- HfFe5B2 (space group Immm): MS-B86bl density of states within about 0.2 eV of the Fermi level 0.472 states/eV per atom, spin polarisation near the Fermi level -13.78 %, largest spin moment on one atom 2.142 μB
- Ba2MnMoO6 (space group Fm-3m, no. 225), at 10 GPa: SCAN density of states within about 0.2 eV of the Fermi level 0.230 states/eV per atom, spin polarisation near the Fermi level 15.32 %, largest spin moment on one atom 4.294 μB [lab value: Ba2MnMoO6 (cubic rock-salt-ordered double perovskite, Fm-3m) at ambient pressure: ordered moment 4.04 μB (powder, for Mn, neutron diffraction)]